Calculations on chalcopyrite CdSiAs<sub>2</sub> (r²SCAN-relaxed geometry) with G0W0 from r2SCAN yield a theoretical bandgap energy of 1.51 eV. As measured, CdSiAs2 (I-42d) has a band gap of 1.52 eV.
Calculations on AlB2-type ZrB<sub>2</sub> with PBE0 yield a bulk modulus of 254 GPa. In experiments on it, the bulk modulus is 215 GPa (AlB2 type).
With r2SCAN+D4, we obtain for Nb2AlC MAX phase [P63/mmc] a heat of formation of -0.61 eV/atom.
Calculations on RbTiO(PO4) [Pna21] with vdW-DF-cx yield a theoretical bandgap energy of 3.16 eV. In the lab, it shows an optical gap of 3.22 eV (along c, polarized transmission).
Calculations on tetragonal MoVO<sub>5</sub> [P4/n, No. 85] with BEEF-vdW yield a heat of formation of -2.17 eV/atom.
With HSE06 hybrid DFT, we obtain for Li4GeS4 [Pnma] a theoretical bandgap energy of 3.67 eV. Measurements on Li4GeS4 (Pnma) find a band gap of 4.13 eV (orthorhombic).
With rVV10, we obtain for CrB-type NbB an a-axis lattice constant of 3.320 angstrom, a cell parameter along the b axis of 8.806 angstrom and a c-axis length of 3.180 angstrom. When it is measured, a = 3.296, b = 8.722, c = 3.165 Å (polycrystal, 295 K, powder X-ray diffraction, on the paper's own axes).
Calculations on A15 AlMo<sub>3</sub> with optB86b-vdW yield a V/N of 15.1 Å3/atom.